Calculated properties

## Zr<sub>5</sub>C<sub>2</sub>N<sub>3</sub> in P-6m2
OFR2 results
density of states within about 0.2 eV of the Fermi level: 0.493 states/eV per atom

## Co<sub>2</sub>NiGe<sub>2</sub> in R3m
DFT (r2SCAN) results
density of states within about 0.2 eV of the Fermi level: 0.489 states/eV per atom

## SbAsS<sub>2</sub>F<sub>2</sub> in Pmn2<sub>1</sub>
SCAN+rVV10 results
hole mass (harmonic mean over directions): 0.893 m_e

## Sc2SnP in Cmcm
hybrid DFT (HSE06) results
bulk modulus: 86 GPa

## MgZn<sub>3</sub>Se<sub>3</sub>Te in P3m1
WC results
formation energy: -0.72 eV per atom

## Lu<sub>2</sub>ZnC in P6<sub>3</sub>/mmc
HSEsol results
density of states within about 0.2 eV of the Fermi level: 0.819 states/eV per atom

## KLiMgTe<sub>2</sub> in P3m1
LAK results
hole mass (harmonic mean over directions): 0.742 m_e

## HfTiN<sub>2</sub>O in I4mm, +0.8% (110) biaxial strain
BLYP+U results
static dielectric constant: 25.9

## MgZn<sub>2</sub>Se<sub>3</sub> in Cm
hybrid DFT (HSE06) results
formation energy: -1.04 eV per atom

## NaSr<sub>2</sub>AcTe<sub>2</sub>Se<sub>2</sub> in P2/m
DFT-PBEsol results
formation energy: -1.69 eV per atom

## Al<sub>3</sub>BP<sub>3</sub>Sb in P3m1
DFT (LDA) results
computed band gap: 0.00 eV

## Na<sub>7</sub>BiO<sub>6</sub> in R3
DFT (r2SCAN) results
formation energy: -1.43 eV per atom

## HfZr<sub>3</sub>O<sub>8</sub> in P2/m
hybrid DFT (HSE06) results
computed band gap: 5.29 eV

## TiFe<sub>4</sub>Au in F-43m
MACE-MPA-0 (machine-learned potential) results
lowest optical phonon at the zone centre (negative if imaginary): 107.3 cm⁻¹

## marcasite FeS<sub>2</sub>
HSEsol results
computed band gap: 2.24 eV

## Al<sub>4</sub>PAsSb<sub>2</sub> in R3m, [1-100]–[11-20] shear strain: +3.6%
DFT (r2SCAN) results
remark: without LO-TO splitting
highest zone-center phonon: 424 cm⁻¹

## Br3F in Cmc21, at 2 GPa
HSE06+BSE results
binding energy of the lowest direct exciton: 1.218 eV
energy of the lowest bright exciton: 2.376 eV

## BaAu<sub>2</sub> in P6/mmm
PET-OMat-S (machine-learned potential) results
formation energy: -0.76 eV per atom

## AuS in C2/m, -0.75% (100) biaxial strain
r2SCAN+D3(BJ) results
energy relative to the unstrained cell: 0.641 meV/atom
mean in-plane stress, positive in tension: -0.618 GPa

## CsNaO in P4/nmm
evGW0@PBEsol results
computed band gap: 2.89 eV

## SrB2O4 in Cccm
DFT (r2SCAN) results
volume: 10.7 Å³ per atom
lab value: SrB2O4 (Pbcn): volume = 12.26 Å³/atom (293 K, diffraction)

## B3P2N in P3m1
hybrid DFT (HSE06) results
remark: without LO-TO splitting
highest zone-center phonon: 1143 cm⁻¹

## LaFBr<sub>2</sub> in P6<sub>3</sub>/mmc, in the unit cell of LaFI<sub>2</sub>
CAM-B3LYP results
computed smallest direct gap: 8.428 eV

## HgZnCd<sub>2</sub>Te<sub>4</sub> in Pmm2
DFT (r2SCAN) results
hole mass (harmonic mean over directions): 0.166 m_e
highest zone-centre vibration of the computed cell: 169.7 cm⁻¹
energy of mixing from HgZn3Te4 and HgCd3Te4 in the Pmm2 structure: 5.424 meV/atom

## PdSiGe in Pmn2<sub>1</sub>
PET-OMat-S (machine-learned potential) results
volume: 17.1 Å³ per atom

## PbAlBHfSe<sub>6</sub> in R3
DFT (r2SCAN) results
formation energy: -0.75 eV per atom

## WGeSi in P-62m
optB88-vdW results
computed band gap: 0.00 eV

## InGaS<sub>2</sub>Se in Cm
DFT-PBEsol results
formation energy: -0.57 eV per atom

## ScRhPdCd in F-43m
HISS results
remark: without LO-TO splitting
highest zone-center phonon: 216 cm⁻¹

## Mo5IrAl2 in P-4m2
DFT-PBEsol results
lowest optical phonon at the zone centre (negative if imaginary): 107.7 cm⁻¹
resistivity from phonons at 300 K (in the basal plane): 29.68 μΩ cm
resistivity from phonons at 300 K (along c): 26.41 μΩ cm
electron-phonon coupling constant λ: 0.548
electrons' mean free path at 300 K: 4.164 nm

## full-Heusler MnRu<sub>2</sub>Sb
SevenNet-0 (machine-learned potential) results
remark: without LO-TO splitting
highest zone-center phonon: 189 cm⁻¹

## YAlO3 in R32
PET-OMAD-S (machine-learned potential) results
volume: 11.3 Å³ per atom
lab value: YAlO3 (P63/mmc): volume = 12.34 Å³/atom (diffraction)